First-principles data

Formula  Symmetry  Case  Method  Remark  Calculated band gap [eV]  observed
NbMoGe4  C2/m  (110) surface, 9.3 Å film  rev-vdW-DF2  -  0.00  -
Fe$_{4}$GaAl$_{5}$  P4/mmm  (110) surface plane, 6.2 Å slab  HSE06  -  0.00  -
ZrMo$_{2}$Ga$_{4}$  I4/mmm  -  r²SCAN-L  -  0.00  -
CoPt$_{2}$  I4/mmm  (100) surface plane, 5.4 Å slab  PBEsol+DMFT  -  0.00  -
Y3Rh2Sn  -  (101) film, about 10 Å thick (on the ordered crystal's own axes), with Pt for the outermost Rh  BLYP  -  0.00  -
WRu$_{3}$Si$_{2}$  P4/mmm  -  HSE06  -  0.00  -
Y2GaTe  Cmcm  (001) surface, 8.2 Å film  HISS  -  0.00  -
NaNiO$_{2}$  Pmmn  -  MS-B86bl  -  0.00  -
Cs$_{3}$K$_{2}$AuAs$_{2}$  -  (11$\bar{2}$0) slab, around 9 Å in thickness, indices relative to the ordered structure's axes  rev-vdW-DF2  doubtful: the gap is so narrow that the bands may be crossed or inverted  0.05  -
NaLiMnI$_{3}$Br  P1  -  vdW-DF-C09  -  2.11  -
TaAu  -  (101) slab, parent-cubic {111} orientation, thickness of about 12 Å, with replacement of the outermost tantalum by zirconium  HSE06  -  0.00  -
BaInTeO$_{6}$  P312  (11$\bar{2}$0) surface plane, 8.2 Å slab  HISS  -  0.00  -
CsRb$_{2}$CdF$_{5}$  Immm  -  GGA-PBEsol  -  4.25  -
La4Ti3O12  R-3  -  GGA-PBEsol  -  2.95  optical gap 3.9 eV (at an unstated temperature, from a diffuse-reflectance Tauc plot, on a powder)
TiAlNb2C4  C2/m  (010) surface, 7.7 Å film  HSE12s  -  0.00  -
Zr$_{5}$Ga$_{3}$  I4/mcm  (101) surface plane, 9.5 Å slab  GGA-PBEsol  -  0.00  bulk Zr5Ga3 (phase not stated): band gap 0 eV (a metal, no gap)